At the GGA-PBEsol level, the (110) surface of CaSn2S3 in I4/mmm (5.7 Å film) shows an ionization energy of 4.20 eV. According to r²SCAN, GeBi4Te7 in P-3m1 has a calculated largest gap near EF of 0.815 eV and a calculated occupied-unoccupied gap of 0.815 eV. Experiment gives GeBi4Te7 (P-3m1) a band gap of 0.17 eV (layered, alternating Bi2Te3 quintuple and GeBi2Te4 septuple layers, PbBi4Te7 type, single crystal, 23 K, ARPES). At the MACE-MPA-0 (machine-learned potential) level, a neutral germanium vacancy defect in Ca2RhGeSn in C2/m (30 atoms per supercell, pure elements as reference) shows a formation enthalpy of 2.04 eV. According to MACE-MPA-0 (machine-learned potential), cobalt incorporated on the rhodium sublattice in Ir-Rh compound Ir3Rh2 in I4/mmm (site fraction 1/10) has a substitution energy E_sub of 0.23 eV.